Calculated properties

LaPdBiSb (space group P4/nmm) by PBEsol → electronic DOS in a window of about ±0.2 eV centered on the Fermi energy 0.639 states/eV per atom
hcp Zn (space group P6_3/mmc), +2% uniaxial deformation along [0001], cell otherwise fixed by PBE+D3(BJ) → electronic DOS in a window of about ±0.2 eV centered on the Fermi energy 0.187 states/eV per atom, σ_uniaxial (tensile > 0) 2.301 GPa
B2 YZn (space group Pm-3m), -2% biaxial strain in the (111) plane by LDA → electronic DOS in a window of about ±0.2 eV centered on the Fermi energy 1.152 states/eV per atom, mean magnitude of the group velocity on the Fermi surface 2.770 10⁵ m/s, total energy per atom referenced to zero strain 7.266 meV/atom, direction-averaged in-plane stress σip (positive for tension) -3.076 GPa
KTi2TaO6 (space group P4mm) by PBE (remark: not the ground state) → electronic DOS in a window of about ±0.2 eV centered on the Fermi energy 0.273 states/eV per atom, degree of spin polarisation around EF 69.29 %
ReTe2, nanosheet by PBEsol → electronic DOS in a window of about ±0.2 eV centered on the Fermi energy 0.627 states/eV per atom
LaAgZn (space group P-6m2) by vdW-DF → electronic DOS in a window of about ±0.2 eV centered on the Fermi energy 0.815 states/eV per atom, mean magnitude of the group velocity on the Fermi surface 3.880 10⁵ m/s, modulus of rigidity (Hill average) 20.62 GPa, E_VRH 54.27 GPa, elastic modulus C11 91.40 GPa, elastic modulus C12 42.60 GPa
TaAgCo2 (space group P4/mmm), on the lattice of TaRuCo2 by PBE (remark: doubtful) → electronic DOS in a window of about ±0.2 eV centered on the Fermi energy 0.311 states/eV per atom
NbSiC2 (space group P3m1) by PBE → electronic DOS in a window of about ±0.2 eV centered on the Fermi energy 0.250 states/eV per atom, modulus of rigidity (Hill average) 74.61 GPa, E_VRH 198.4 GPa, elastic modulus C11 338.6 GPa, elastic modulus C12 100.6 GPa, elastic modulus C13 125.0 GPa
In3AlN3As (space group P3m1) by PBEsol → electronic DOS in a window of about ±0.2 eV centered on the Fermi energy 0.167 states/eV per atom
LaIn2Sn (space group P4/mmm), +1.5% equibiaxial strain in (110), other strain components zero by PBE (remark: doubtful: the k-mesh, or the interpolation on it, may be too coarse) → electronic DOS in a window of about ±0.2 eV centered on the Fermi energy 0.648 states/eV per atom, mean magnitude of the group velocity on the Fermi surface 4.735 10⁵ m/s
Cd4NSbBr2 (space group I-4m2) by PBEsol (remark: doubtful) → electronic DOS in a window of about ±0.2 eV centered on the Fermi energy 0.238 states/eV per atom
TiWC (space group P3m1), -2% biaxial strain in the (10-10) plane by TPSS → electronic DOS in a window of about ±0.2 eV centered on the Fermi energy 0.344 states/eV per atom, mean magnitude of the group velocity on the Fermi surface 2.367 10⁵ m/s
Ni3P (space group Pm-3m) by PBE → electronic DOS in a window of about ±0.2 eV centered on the Fermi energy 0.985 states/eV per atom, mean magnitude of the group velocity on the Fermi surface 2.229 10⁵ m/s
NaSn3 (space group Pm-3m), +2.4% uniaxial deformation along [001], cell otherwise fixed by PBE → electronic DOS in a window of about ±0.2 eV centered on the Fermi energy 0.440 states/eV per atom
PtNiGeSi (space group P2_1/m), +3% uniaxial deformation along [010], cell otherwise fixed by r²SCAN → electronic DOS in a window of about ±0.2 eV centered on the Fermi energy 0.357 states/eV per atom, total energy per atom referenced to zero strain 8.450 meV/atom, σ_uniaxial (tensile > 0) 6.097 GPa
Heusler FeCo2Ge (space group Fm-3m) by SCAN (remark: doubtful) → electronic DOS in a window of about ±0.2 eV centered on the Fermi energy 0.162 states/eV per atom, degree of spin polarisation around EF 81.96 %
Ag2Pb3 (space group P-3m1), on the lattice of Ag2Sn3 by r²SCAN → electronic DOS in a window of about ±0.2 eV centered on the Fermi energy 0.383 states/eV per atom
Pd2GeIn (space group C222), under 7.5 GPa by SCAN → electronic DOS in a window of about ±0.2 eV centered on the Fermi energy 0.449 states/eV per atom, mean magnitude of the group velocity on the Fermi surface 6.187 10⁵ m/s
Fe5Co2MnNi2 (space group P4/mmm), under 6 GPa by PBEsol → electronic DOS in a window of about ±0.2 eV centered on the Fermi energy 1.174 states/eV per atom, degree of spin polarisation around EF -41.09 %, largest on-site spin moment 2.774 μB
B2 TaMo by LDA (VWN) → electronic DOS in a window of about ±0.2 eV centered on the Fermi energy 0.580 states/eV per atom, mean magnitude of the group velocity on the Fermi surface 8.204 10⁵ m/s
TlFeO3 (space group R-3c) by PBE → electronic DOS in a window of about ±0.2 eV centered on the Fermi energy 0.486 states/eV per atom, degree of spin polarisation around EF -49.07 %, largest on-site spin moment 2.790 μB
hcp Co by PBE → electronic DOS in a window of about ±0.2 eV centered on the Fermi energy 0.883 states/eV per atom, degree of spin polarisation around EF -65.45 %, largest on-site spin moment 1.630 μB [lab value: ordered moment = 1.71 μB (powder, for Co)]
TaGe (space group I-4m2) by LDA → electronic DOS in a window of about ±0.2 eV centered on the Fermi energy 0.575 states/eV per atom, mean magnitude of the group velocity on the Fermi surface 5.802 10⁵ m/s
NbP (space group P-6m2) by rSCAN (remark: doubtful) → electronic DOS in a window of about ±0.2 eV centered on the Fermi energy 0.200 states/eV per atom
NiAuAg2In2 (space group P3m1) by PBEsol → electronic DOS in a window of about ±0.2 eV centered on the Fermi energy 0.298 states/eV per atom
ZrSnTe (space group P4/nmm) by PBE+SOC (remark: doubtful) → electronic DOS in a window of about ±0.2 eV centered on the Fermi energy 0.222 states/eV per atom
Ta2Nb3C5 (space group C2/m), with the lattice vectors of Ta2Nb3N5 by r²SCAN → electronic DOS in a window of about ±0.2 eV centered on the Fermi energy 0.309 states/eV per atom
NbAg2 (space group P6_422), under 4.5 GPa by PBE → electronic DOS in a window of about ±0.2 eV centered on the Fermi energy 0.748 states/eV per atom
MgCu4S4Se (space group R3m) by PW91 → electronic DOS in a window of about ±0.2 eV centered on the Fermi energy 0.809 states/eV per atom
Pd3AgCu2Sn2 (space group Pm), (001)-plane biaxial strain: -0.8% by PBE → electronic DOS in a window of about ±0.2 eV centered on the Fermi energy 0.377 states/eV per atom, total energy per atom referenced to zero strain 0.924 meV/atom, direction-averaged in-plane stress σip (positive for tension) -1.050 GPa
Sr2RuSnO6 (space group I4/m), ε_[001] = -0.5%, uniaxial by PBEsol → electronic DOS in a window of about ±0.2 eV centered on the Fermi energy 0.483 states/eV per atom, degree of spin polarisation around EF -99.62 %, largest on-site spin moment 1.044 μB, total energy per atom referenced to zero strain 0.195 meV/atom, σ_uniaxial (tensile > 0) -1.230 GPa
Pb2TiTaO6 (space group I4/m), with the lattice vectors of Ca2TiTaO6 by r²SCAN → electronic DOS in a window of about ±0.2 eV centered on the Fermi energy 0.254 states/eV per atom